## FeNiTe2 (P-3m1, no. 164)
DFT (PBEsol) results
remark: without LO-TO splitting
top optical phonon: 233 cm⁻¹

## CTa(110) surface (F-43m, no. 216), 6.8 Å slab
DFT (PBEsol) results
surface energy: 2.4 J/m²
lab value: CTa (phase not stated): mean surface energy = 1.29 J/m² (1373 K)

## zinc-blende Si0.5Ge0.5 (F-43m, no. 216), neutral germanium-on-silicon antisite, 32-atom simulation cell, Ge-rich chemical potentials
DFT (PBEsol) results
defect formation energy: 0.0 eV

## AgCoCuPd (P3m1, no. 156)
DFT (PBEsol) results
density of states within about 0.4 eV of the Fermi level: 0.810 states/eV per atom
spin polarisation near the Fermi level: -58.90 %
largest spin moment on one atom: 1.816 μB

## ordered Si1.5Ge0.5C (P3m1, no. 156)
DFT (PBEsol) results
bulk modulus: 126 GPa

## CoFe2Ni (P4/mmm, no. 123)
DFT-LDA results
elastic constant C12: 31.93 GPa
elastic constant C13: 182.6 GPa
elastic constant C33: 377.5 GPa
elastic constant C44: 168.2 GPa
largest spin moment on one atom: 1.735 μB
Poisson's ratio (Hill average): 0.269

## ordered In0.5Al0.5P0.5As0.5 (Pmm2, no. 25)
HSE06@PBE results
calculated widest gap near the Fermi level: 1.558 eV
calculated gap between filled and empty levels: 1.558 eV

## ordered Mg0.5Zn0.5O (Cm, no. 8), copper at the zinc position (site 3 of 3), doped with 16.7% copper
PBEsol+U+D3 results
net spin moment of the cell: 1 μB
largest spin moment on one atom: 0.707 μB

## S4SnTi(110) surface (Imma, no. 74), 10.2 Å slab
DFT (PBE) results
electron affinity: 5.4 eV

## ordered GaP0.5Sb0.5(11-20) surface (P3m1, no. 156), 6.1 Å slab
DFT (PBEsol) results
calculated smallest direct gap: 0.778 eV

## Ag2Mg(001) surface (Cmcm, no. 63), 4.8 Å slab
DFT (PBEsol) results
remark: doubtful: the k-mesh, or the interpolation on it, may be too coarse
work function: 4.1 eV

## In2GaAl2N5 (R3m), Mg substituting for In (site 2 of 2), 1 in 6
DFT (PBEsol) results
substitution energy: -0.5 eV

## ordered Hf0.5Ti0.5Si (Pmn21, no. 31), germanium at the silicon position (next to 3 Hf, 2 Si and 4 Ti), 1/16 substitution
DFT (PBE) results
density of states within about 0.4 eV of the Fermi level: 0.359 states/eV per atom

## Sb2Te3 (R-3m, no. 166), two-dimensional crystal, 1L nanosheet
PBEsol+D3 results
ionization potential: 4.8 eV

## AlCdInO4 (R3m, no. 160)
DFT (PBE) results
lattice constant a: 3.353 Å
lattice constant c: 27.23 Å

## AlAsIn2P2 (Imm2, no. 44)
DFT (PBE) results
lattice constant a: 4.158 Å
lattice constant b: 12.41 Å
lattice constant c: 5.874 Å
density: 4.311 g/cm³
mean distance to the nearest neighbour: 2.464 Å
shortest distance between two atoms: 2.382 Å

## MnPS3, two-dimensional crystal
DFT (PBEsol) results
largest spin moment on one atom: 4.242 μB

## ordered In0.5Al0.5Sb (Cm, no. 8)
hybrid DFT (HSE06) results
calculated band gap: 1.4 eV

## NiRuSi2 (P21, no. 4)
DFT (PBEsol) results
energy of formation: -0.7 eV per atom

## SbGaSe2Te (R3m)
PBE+D4 results
volume: 25 Å³ per atom

## ordered Ga0.6Al0.4P0.6As0.4 (Cm, no. 8)
PET-MAD-S 1.6 (machine-learned potential) results
energy of formation: -0.6 eV per atom

## 8H-CSi, phosphorus at the carbon position (site 2 of 4), doped with 12.5% phosphorus
DFT (PBEsol) results
remark: doubtful
net spin moment of the cell: 0.199 μB
largest spin moment on one atom: 0.015 μB

## CaCuP(11-20) surface (P63/mmc, no. 194), 6.1 Å slab
revPBE+D3(BJ) results
electron affinity: 3.6 eV

## CdNa2Pb (F-43m, no. 216)
WC results
volume: 25 Å³ per atom
lab value: volume = 25.22 Å³/atom (diffraction)